First-principles data

TiSrO3 in P2_1/m by DFT-HSE06 → theoretical direct band gap 5.94 eV, theoretical electronic band gap Eg with SOC included 5.79 eV; vs experimental value: TiSrO3 (cubic perovskite, Pm-3m): smallest direct gap = 3.77 eV (single crystal, 300 K, spectroscopic ellipsometry); TiSrO3 (perovskite): band gap = 3.2 eV (n-type anode, band-gap light photon energy)
TlYB2O6 in R-3 by DFT-HSE06 → theoretical direct band gap 4.61 eV, theoretical electronic band gap Eg with SOC included 3.94 eV, theoretical lowest direct energy gap with spin–orbit effects 4.61 eV
chalcopyrite AgGaSe2 in I-42d by DFT-HSE06 → theoretical direct band gap 1.40 eV, theoretical electronic band gap Eg with SOC included 1.36 eV; vs experimental value: band gap = 1.8 eV (chalcopyrite, 298 K, direct), band gap = 1.8 eV (powder, optical band gap)
NH4In(HPO3)2 in P63mc by DFT-HSE06 → theoretical direct band gap 6.13 eV, theoretical electronic band gap Eg with SOC included 6.13 eV
Bi2Ba5O2 in P4/mmm by DFT-HSE06 → theoretical direct band gap 0.71 eV, theoretical electronic band gap Eg with SOC included 0.15 eV, theoretical lowest direct energy gap with spin–orbit effects 0.15 eV
SnPb4S5 in I4/mmm by r²SCAN+rVV10 → theoretical direct band gap 0.17 eV, theoretical electronic band gap Eg with SOC included 0.17 eV; vs experimental value: Pb0.8Sn0.2S (alloy, Pnma): band gap = 1.22 eV (295 K, diffuse reflectance)
CaV(BO3)2 in P-1 by r²SCAN+U → theoretical direct band gap 1.12 eV
HgPSeS2 in P-1 by DFT-HSE06 → theoretical direct band gap 2.68 eV, theoretical electronic band gap Eg with SOC included 2.32 eV, theoretical lowest direct energy gap with spin–orbit effects 2.68 eV
C10H10N2O8 in P-1 by DFT-HSE06 → theoretical direct band gap 3.52 eV, theoretical electronic band gap Eg with SOC included 3.50 eV
Nb3TeI7 in P3m1 by DFT-HSE06 → theoretical direct band gap 1.17 eV, theoretical electronic band gap Eg with SOC included 1.08 eV, theoretical lowest direct energy gap with spin–orbit effects 1.08 eV
VNiNa2S4 in P-1 by DFT-HSE06 → theoretical direct band gap 1.95 eV
HfNCl in R-3m by r²SCAN+rVV10 → theoretical direct band gap 2.87 eV, theoretical electronic band gap Eg with SOC included 2.46 eV; vs experimental value: smallest direct gap = 4.0 eV (powder, optical spectroscopy), band gap = 3.5 eV (β, indirect, approximate)